* Al4PAs2Sb (R3m, no. 160), +3% uniaxial strain along [0001]: PET-MAD-S 1.6 (machine-learned potential) atomic volume 24.3 Å³ per atom
* CsMgAs (P4/nmm, no. 129): rSCAN atomic volume 31.2 Å³ per atom
* V2In (I4/mmm, no. 139), +3% uniaxial strain along [001]: HSE06 hybrid DFT atomic volume 16.0 Å³ per atom
* BaNiPF (P4/nmm, no. 129): r2SCAN+rVV10 atomic volume 18.4 Å³ per atom
* PdMg (R-3m): DFT-LDA atomic volume 14.9 Å³ per atom [experiment: PdMg (Pm-3m): volume = 15.19 Å³/atom (diffraction)]
* NaAlGeO4 (I-4): r2SCAN meta-GGA atomic volume 13.9 Å³ per atom
* MnGa2S4 (I-4, no. 82), +1.5% biaxial strain in the (001) plane: r2SCAN+rVV10 atomic volume 21.7 Å³ per atom [experiment: unstrained MnGa2S4 (C2/c): volume = 20.77 Å³/atom (diffraction)]
* ordered Mo1.5W0.5N (Pmm2, no. 25): PET-OMat-S (machine-learned potential) atomic volume 12.1 Å³ per atom
* Rh3Ir (Pm-3m, no. 221): PET-OMat-S (machine-learned potential) atomic volume 14.1 Å³ per atom
* TiAu3 (I4/mmm): HSE06 hybrid DFT atomic volume 16.9 Å³ per atom
* MgAl2SeSTe2 (P1, no. 1): DFT-LDA atomic volume 26.8 Å³ per atom
* AlGa2Ge (P4/mmm, no. 123): r2SCAN meta-GGA atomic volume 17.6 Å³ per atom
* Sc2ZnSnO6 (R3, no. 146), -1% uniaxial strain along [0001]: MACE-MPA-0 (machine-learned potential) atomic volume 11.9 Å³ per atom
* MgLaAg2 (Fm-3m, no. 225): DFT (PBEsol) atomic volume 22.7 Å³ per atom
* Ta2Ni (I4/mmm, no. 139): HSE12s atomic volume 15.4 Å³ per atom [experiment: Ta2Ni (I4/mcm): volume = 15.69 Å³/atom (diffraction)]
* N (C2/c, no. 15), at 6 GPa: PBEsol+D3(BJ) atomic volume 12.8 Å³ per atom
* CsAuMgTe2 (Cmme), -3% biaxial strain in the (010) plane: HSE06 hybrid DFT atomic volume 35.6 Å³ per atom
* Ti3CuAl2 (P3m1): EAM (force field) atomic volume 16.8 Å³ per atom
* Hf3W3Ge2Si (P-62m, no. 189): rMS-RPBEl atomic volume 16.7 Å³ per atom
* K2MgSiS4 (I-42m, no. 121): r2SCAN meta-GGA atomic volume 23.5 Å³ per atom
* Zr4AuGe (I422, no. 97): DFT-LDA atomic volume 19.6 Å³ per atom
* MoV2S6 (R-3, no. 148): vdW-DF-cx atomic volume 16.8 Å³ per atom
* ordered YAs0.75Sb0.25 (Cmmm, no. 65): OFR2 atomic volume 25.2 Å³ per atom
* ordered Ge0.5Si2.5C (Amm2, no. 38): PET-OMAD-S (machine-learned potential) atomic volume 15.0 Å³ per atom